At the r2SCAN+rVV10 level, the Ti2CuH2 (100) surface (I4/mmm, no. 139) (4.7 Å slab) shows a calculated bandgap energy of 0.00 eV. At the hybrid DFT (HSE06) level, the MgCd4Se2Te3 (11-20) surface (R3m, no. 160) (6.7 Å slab) shows a calculated bandgap energy of 2.37 eV. According to SCAN+rVV10, Ba2IrO4 (I4/mmm, no. 139) has a calculated bandgap energy of 0.00 eV. As measured, Ba2IrO4 (I4/mmm) has a band gap of 0.11 eV (film, 295 K, optical absorption edge). At the hybrid DFT (HSE06) level, the FePd3Cu (110) surface (Cmcm, no. 63) (7.6 Å slab) shows a calculated bandgap energy of 0.00 eV. At the hybrid DFT (HSE06) level, a slab cut parallel to the (10-10) plane of Ca2RhZn3 (thickness ≈ 9 Å, indices referred to the ordered cell, Ba substituted for the outermost Ca) shows a calculated bandgap energy of 0.00 eV. At the optB86b-vdW level, Ru (R-3m, no. 166) shows a calculated bandgap energy of 0.00 eV. Experiment gives Ru (hexagonal, P63/mmc) a band gap of 0 eV (a metal, no gap). At the DFT (r2SCAN) level, HfTiRu6C (F-43m, no. 216) shows a calculated bandgap energy of 0.00 eV. According to HSEsol, a (010) film of BaZnP (about 12 Å thick (on the ordered crystal's own axes), with Cd for the outermost Zn) has a calculated bandgap energy of 0.55 eV. According to OFR2, Ni2AuSn2Sb2 (R-3m, no. 166) has a calculated bandgap energy of 0.00 eV. According to PBEsol+D4+SOC, the tetragonal CsSrCl3 (100) surface (15.5 Å slab) has a calculated bandgap energy of 4.75 eV. At the HISS level, PdZn8 (I4/mmm, no. 139) shows a calculated bandgap energy of 0.00 eV. At the hybrid DFT (HSE06) level, PdF4 (I41md, no. 109) shows a calculated bandgap energy of 3.02 eV. At the HSEsol level, a slab cut parallel to the (110) plane of MgNbCo2 (≈11-Å-thick layer) shows a calculated bandgap energy of 0.00 eV. According to hybrid DFT (HSE06), the NbRh3 (311) surface (Pm-3m, no. 221) (7.0 Å slab) has a calculated bandgap energy of 0.00 eV. At the HISS level, the Rh5Zn4Si (101) surface (P4/mmm, no. 123) (8.7 Å slab) shows a calculated bandgap energy of 0.00 eV. According to hybrid DFT (HSE06), the TiV2Ir (110) surface (Ama2, no. 40) (7.8 Å slab) has a calculated bandgap energy of 0.00 eV. According to HSE03, the PdNiIn2Bi (11-20) surface (P3m1, no. 156) (8.9 Å slab) has a calculated bandgap energy of 0.00 eV. According to hybrid DFT (HSE06), the LaSbO4 (001) surface (I41/a, no. 88) (8.7 Å slab) has a calculated bandgap energy of 4.65 eV. At the sX-LDA level, Sc2AsPS8 (P1, no. 1) shows a calculated bandgap energy of 2.14 eV. At the DFT (PBEsol) level, Rb3K2AgSb2 (R-3m) shows a calculated bandgap energy of 0.82 eV. According to hybrid DFT (HSE06), the (10-10) surface of ScPd6Sn2 (P-62m) (12.9 Å film) has a calculated bandgap energy of 0.00 eV. At the hybrid DFT (HSE06) level, a slab cut parallel to the (100) plane of CaPdAuGa2 (thickness ≈ 8 Å, indices referred to the ordered cell, Cu substituted for the outermost Au) shows a calculated bandgap energy of 0.00 eV. At the r2SCAN+SOC level, the (001) surface of CaZnSn (Pnma) (15.9 Å film) shows a calculated bandgap energy of 0.00 eV. At the HSE12 level, the Ti5Ru4Rh (110) surface (P4/mmm, no. 123) (6.5 Å slab) shows a calculated bandgap energy of 0.00 eV.